compound; symmetry; system; method; remark; result; measured
Nb1 O10 Ta3; Amm2; under uniaxial strain of +0.5% in the [100] direction; HSE06; -; calculated direct gap E_g,dir 4.231 eV; -
Ga2 O7 P1 Sc1; Cm; -; PBE; -; effective mass of electrons 0.47 m_0; -
Pd1 Pt1 Si2; Pmn2₁; under uniaxial strain of -1% in the [100] direction; PBEsol; -; "density of states N(E) averaged over approximately E_F ± 0.2 eV 0.264 states/eV per atom; energy difference ΔE with respect to the unstrained lattice 0.643 meV/atom; uniaxial stress (+ tensile, − compressive) -1.101 GPa"; -
Ga2 In1 N3; C222; -; PET-OMat-S (machine-learned potential); -; energy relative to the I4̄m2 ordering 1.829 meV/atom; -
C3 Ti2 V1; I4/mmm; -; PBEsol; -; "unit-cell parameter a 2.997 Å; c lattice constant 12.68 Å; mass per unit volume 5.330 g/cm³; average distance from each atom to its closest neighbor 2.087 Å"; -
Al4Se3S; P3m1; -; PBE+D3(BJ); -; volume 24 Å3/atom; -
Ge1 Si1; C2/m; -; PBE; -; "unit-cell parameter a 13.16 Å; b-axis length 3.970 Å; c lattice constant 11.22 Å; mass per unit volume 3.785 g/cm³; average distance from each atom to its closest neighbor 2.401 Å; β angle of the conventional unit cell 115.2 degrees"; -
HgBe3S4; P3m1; -; PBE; -; "mass per unit volume 4.333 g/cm³; average distance from each atom to its closest neighbor 2.150 Å; unit-cell parameter a 3.584 Å; c lattice constant 12.26 Å; average nearest-neighbor distance at the 4-coordinate Be site 2.157 Å"; -
In1 Tl1; Fd3̄m; -; LDA; -; volume 26 Å3/atom; -
Ge4 S1 Se3; Pm; uniaxial [010] strain of +1%, laterally clamped; HSE06@PBE; doubtful: the step to a band edge, which was taken from another method's bands, may not hold here; calculated bandgap 1.4 eV; GeS0.25Se0.75 (alloy, Pnma): band gap 1.27 eV (nanostructure, diffuse reflectance)
Ge1 Ni2 Si1; Pmc2₁; under uniaxial strain of -1.5% in the [010] direction; PET-OMat-S (machine-learned potential); -; volume 13 Å3/atom; -
In4GaAs5; R3m; -; MACE-MPA-0 (machine-learned potential); without LO-TO splitting; highest-frequency Γ mode without LO–TO splitting 233 1/cm; In0.8Ga0.2As (alloy, F-43m): highest zone-centre phonon 250 cm⁻¹ (far-infrared reflectivity)